| formula | space group | system | experiment | method | remark | computed band gap E$_g$ [eV] |
|---|---|---|---|---|---|---|
| InS | Pnnm, #58 | - | band gap = 1.9 eV (single crystal, 300 K, optical measurements) | PBEsol+D3 | - | 1.3 |
| AlZnScO$_4$ | R3m, #160 | -3.6% uniaxial strain along [0001] | - | DFT-HSE06 | - | 5.2 |
| Cd$_5$STe$_4$ | I$\bar{4}$, #82 | +1.12% shear strain between [001] and [110] | - | TASK | - | 1.9 |
| KRbSe | Pnma, #62 | - | - | HSE12s | - | 2.9 |
| SrCa3Ag | Pm-3m | - | - | DFT-HSE06 | - | 0.0 |
| Y$_3$CdN | Pm$\bar{3}$m, #221 | - | - | DFT-HSE06 | - | 0.0 |
| KBC | P6$_3$/mmc, #194 | - | - | DFT-r2SCAN | - | 0.3 |
| Al$_2$YSc$_2$N$_5$ | R3m, #160 | - | - | GW (G0W0@r²SCAN) | - | 1.0 |
| HfZnN$_2$ | P3m1, #156 | - | - | optB88-vdW | - | 2.3 |
| Mg$_2$STe | I$\bar{4}$2d, #122 | - | - | vdW-DF-C09 | - | 2.5 |
| normal spinel Zn2SnO4 | Fd-3m | on the lattice of Zn2PbO4 | - | HSEsol+SOC | - | 2.2 |
| Ga$_6$Se$_5$S | P3m1, #156 | +1.6% uniaxial strain along [1-100] | - | HSE06+D3(BJ) | - | 1.7 |
| β-MoB$_2$ | R$\bar{3}$m, #166 | at 10 GPa | MoB2 (phase not stated) at ambient pressure: band gap = 0 eV (a metal, no gap) | HSE12s | - | 0.0 |
| La3Au2Zn | P4/mmm | - | - | DFT-HSE06 | - | 0.0 |
| Al$_2$InSc$_2$N$_5$ | R3m, #160 | - | - | HISS | - | 2.5 |
| KNa2P | R3m | - | - | DFT-HSE06 | - | 0.6 |
| Au$_2$TiHf | P4mm, #99 | -2.25% biaxial strain in the (001) plane | - | DFT-HSE06 | - | 0.0 |
| AlSc$_2$Y$_3$N$_6$ | Cmmm, #65 | - | - | B3PW91 | - | 1.7 |
| NiCoFeMn | I$\bar{4}$m2, #119 | - | - | DFT-r2SCAN | doubtful: it relaxed to a cell whose proportions differ from the given one's by over 8% | 0.0 |
| CaPdRhGe2 | I-4m2 | - | - | LDA (VWN) | - | 0.0 |
| Zn$_3$CdS$_2$Se$_2$ | Pm, #6 | - | - | MGGAC | - | 2.5 |
| Mn$_2$SrBa$_2$O$_8$ | R$\bar{3}$m, #166 | +1.5% biaxial strain in the (0001) plane | - | DFT-HSE06 | - | 3.4 |
| TiHf$_2$S$_3$Se$_3$ | R3, #146 | - | - | HSEsol | - | 0.9 |
| Cd$_4$SSe$_2$Te | Cm, #8 | - | - | DD-r²SCANH | - | 1.6 |
| Zn$_2$HgCdS$_4$ | Cm, #8 | +1.5% uniaxial strain along [010] | - | sX-LDA | - | 1.8 |
| KNaHgTe2 | I-4m2 | - | - | vdW-DF3-opt1 | doubtful: the gap is so narrow that the bands may be crossed or inverted | 0.1 |
| HgMgSe$_2$ | P$\bar{4}$m2, #115 | +2.4% biaxial strain in the (001) plane | - | r²SCAN+SOC | - | 0.9 |
| LiVF6 | Fm-3m | - | - | DFT-PBEsol | - | 3.1 |
| PdCs$_2$Te$_2$ | Immm, #71 | - | - | DFT-PBEsol | - | 0.7 |
| Sn2TeSe6 | P-31m | - | - | rVV10 | - | 0.0 |
| IrSiGe | Pmn21 | - | - | HSE12s | - | 0.0 |
| BaGa2Si2 | P-3m1 | - | - | DFT-PBEsol | - | 0.0 |